DFT results

At the r2SCAN+D3(BJ)-ATM level, the (11-20) surface of ZnO in R3m (6.4 Å film) shows a surface energy of 1.28 J m-2.

According to HSE06 hybrid DFT, GaAl4P2As3 in I-4m2 has a theoretical largest gap near E_F of 2.137 eV and a theoretical HOMO-LUMO energy gap ΔE_HL of 2.137 eV.

According to r2SCAN+SOC, Sn substituting for Au in Au3Cu in Pm-3m (1 in 24) has an electronic DOS in a window of about ±0.4 eV centered on the Fermi energy of 0.301 states/eV per atom.

According to HSE06 hybrid DFT, the (110) surface of In2GeTe in I-42d (4.5 Å film) has a valence band maximum below the vacuum level of 5.30 eV.

At the HISS level, tetragonal Hf2MoPd in P4/mmm shows a theoretical band gap E_g of 0.00 eV.

At the DFT (PBEsol) level, As-site Ge (site 3 of 4) in triclinic In6GaAs7 in P1 (1/14 substitution) shows a theoretical HOMO-LUMO energy gap ΔE_HL of 0.000 eV.

At the GW (G₀W₀@r2SCAN) level, cristobalite-like germanium diselenide in I-42d shows a theoretical largest gap near E_F of 2.616 eV and a theoretical HOMO-LUMO energy gap ΔE_HL of 2.616 eV. Measurements on GeSe2 (P21/c) find a band gap of 2.74 eV (at an unstated temperature).

According to DFT (PBEsol), the (110) surface of Ag4SnSb in P4/mmm (5.2 Å film) has a theoretical band gap E_g of 0.00 eV.